DFT (PBEsol) gives Ba2GeTe3 (space group P-3m1, No. 164) (cell parameters taken from Ba2SnTe3) a stiffness matrix element C33 of 49.46 GPa, a stiffness matrix element C44 of 26.50 GPa, a polycrystalline Poisson's ratio ν (Hill average) of 0.240, an aggregate compressional wave velocity VP of 3.197 km s⁻¹, an aggregate shear-wave velocity VS of 1.870 km s⁻¹ and a Debye temperature (elastic) of 183.0 K.

hybrid DFT (HSE06) predicts that MgVO3 (space group R-3) (no spin) has an average DOS within approximately ±0.4 eV of the Fermi level of 0.427 states/eV per atom and a ΔE with respect to the FM-initialized state of 1011 meV per V atom.

HSE06+D3 gives silicon(IV) selenide (SiSe2) (space group Ibam, No. 72) (P = 2 GPa) an onset of the high-absorption region (α ≥ 10/μm) of 3.979 eV, an optical reflectivity at a wavelength of 589 nm of 17.40 %, a refractive index n (λ = 589 nm) of 2.431, an extinction coefficient k at 589 nm of 0.000, a refractive index n (λ = 193 nm) of 2.860 and an extinction coefficient k at 193 nm of 1.330.

DFT (PBEsol) predicts that CuAgSbO3 (space group Pc) (at 10 GPa) (remark: doubtful) has a direction-averaged hole mass mh (harmonic mean) of 2.191 mₑ.

rVV10 predicts that Cu2S3 (space group R-3m) has an atomic volume of 16.0 A^3/atom.

DFT (r2SCAN) gives Sr4Sn3O10 (space group I4/mmm, No. 139) (+1.6% biaxial strain parallel to (100)) a unit-cell parameter c of 29.30 Å, a theoretical density of 5.887 g/cm3, a ⟨dNN⟩ of 2.191 Å, a min. O–1NN distance of 2.018 Å, a longest O bond length in the first coordination shell of 2.077 Å and a relative change in the (100) interplanar spacing of -0.824 %.

optB86b-vdW+U gives Na2Mn3Cl8 (space group R-3m, No. 166) (ferromagnetic alignment) a magnetization M of 1.15 μ_B/atom.

PBEsol+SOC gives Ir8Ag (space group I4/mmm, No. 139) an average DOS within approximately ±0.2 eV of the Fermi level of 1.082 states/eV per atom.

WC predicts that LaZrPd6 (space group P4/mmm, No. 123) (uniaxial [100] strain of +0.75%) has an average DOS within approximately ±0.2 eV of the Fermi level of 0.186 states/eV per atom.

PBEsol+DMFT gives NiZn2O4 (space group Imma, No. 74) (-2.25% biaxial strain parallel to (010)) a maximum long-time d-shell magnetic moment in the paramagnetic phase of 0.304 μB, a maximum short-time (τ = 0) d-shell moment of 1.234 μB and a mass enhancement m*/m of 1.255.

DFT (r2SCAN) predicts that BaLuMn2O6 (space group P4/mmm, No. 123) has a calculated band-gap energy of 0.00 eV.

PET-OMat-S (machine-learned potential) predicts that AgCu8 (space group R-3, No. 148) has a Hill shear modulus of 39.04 GPa, a modulus of elasticity (Hill average) of 106.7 GPa, a ΔE relative to I4/mmm of 9.28 meV atom⁻¹, a polycrystalline Poisson's ratio ν (Hill average) of 0.366, an aggregate compressional wave velocity VP of 4.507 km s⁻¹ and an aggregate shear-wave velocity VS of 2.072 km s⁻¹.

DFT (r2SCAN) predicts that Ba8LaYSe10 (space group P4) has an atomic volume of 34.1 A^3/atom.

hybrid DFT (HSE06) predicts that indium(II) sulfide (InS) (space group Pnnm, No. 58) (shear strain of +3% between the [010] and [001] directions) has a calculated minimum vertical band gap of 2.539 eV. Measurements on unstrained InS (orthorhombic, Pnnm) find a smallest direct gap of 2.58 eV (single crystal, 10 K, optical absorption).

r2SCANh predicts that TiSn3SSe7 (space group P3m1, No. 156) has a calculated minimum vertical band gap of 0.966 eV.

PBEsol+D3 gives CuSbN2 (space group I-42d, No. 122) a Hill shear modulus of 35.21 GPa, a modulus of elasticity (Hill average) of 97.32 GPa, a stiffness matrix element C11 of 156.7 GPa, a stiffness matrix element C12 of 123.3 GPa, a stiffness matrix element C13 of 124.4 GPa and a stiffness matrix element C33 of 187.4 GPa.

PET-OMAD-S (machine-learned potential) gives Li3MoO3H3 (space group R3, No. 146) a stiffness matrix element C44 of 29.48 GPa, a polycrystalline Poisson's ratio ν (Hill average) of 0.199, an aggregate compressional wave velocity VP of 5.733 km s⁻¹, an aggregate shear-wave velocity VS of 3.514 km s⁻¹ and a Debye temperature (elastic) of 539.1 K.

DFT (r2SCAN) predicts that Ca2Al2O5 (space group Immm) has a calculated band-gap energy of 2.79 eV.

DFT (r2SCAN) predicts that Ti3Ni3Ge2Si (space group Imm2) has an E_f of -0.78 eV/atom.

DFT (r2SCAN) predicts that RhGa2 (space group Fm-3m, No. 225) has a theoretical density of 8.047 g/cm3, a ⟨dNN⟩ of 2.532 Å, a cell length a of 5.849 Å and a mean Ga-site bond distance (CN = 4) of 2.532 Å.

hybrid DFT (HSE06) predicts that RhPtNiGa (space group F-43m, No. 216) (+1.5% biaxial strain parallel to (110)) has an average DOS within approximately ±0.2 eV of the Fermi level of 0.379 states/eV per atom, a spin polarization near the Fermi level of -68.70 % and a largest local magnetic moment (spin contribution) of 1.148 μB.

r2SCAN+rVV10 gives ZrTi2Pt2NiGe3 (space group P1) (P1 order with 56% unlike pairs) a direction-averaged hole mass mh (harmonic mean) of 0.662 mₑ.

hybrid DFT (HSE06) predicts that Nb2Co4Si3 (space group P-3m1, No. 164) has a calculated band-gap energy of 0.00 eV.

MACE-MPA-0 (machine-learned potential) predicts that Ti7GaN2 (space group Fm-3m) has a Hill shear modulus of 78.04 GPa, a modulus of elasticity (Hill average) of 198.8 GPa, a stiffness matrix element C11 of 230.5 GPa, a stiffness matrix element C12 of 104.3 GPa, a stiffness matrix element C44 of 89.96 GPa and a polycrystalline Poisson's ratio ν (Hill average) of 0.274.